Computed values

Task: estimate the LDA result for C11b NbSi2.
Answer: volume per atom 14.3 A^3/atom
Experiment gives NbSi2 (P6222) a volume of 14.60 Å³/atom (diffraction).

Q: What does PET-OMat-S+D3(BJ) (machine-learned potential) give for beta-N4Si3 (No. 176) (P63 starting geometry)?
A: The volume per atom is 10.4 A^3/atom.
When it is measured, the volume is 10.40 Å³/atom (295 K, diffraction).

Q: What does CHGNet 0.3.0 (machine-learned potential) give for NaSSbTe (No. 25) (external pressure of 4 GPa)?
A: The volume per atom is 24.1 A^3/atom.

Task: estimate the PET-OMat-S (machine-learned potential) result for GdRu2 (No. 227).
Answer: volume per atom 18.1 A^3/atom

Task: estimate the r2SCAN result for TaCrMo2N4 (P-6m2).
Answer: volume per atom 9.8 A^3/atom

Q: What does PBE+D4 give for CaCuOS (No. 47)?
A: The volume per atom is 16.4 A^3/atom.

Q: What does PBE give for ordered GaP0.8As0.2 (No. 160)?
A: The volume per atom is 21.4 A^3/atom.

Q: What does r2SCAN give for Pb2YNbO6 (Fm-3m)?
A: The volume per atom is 14.6 A^3/atom.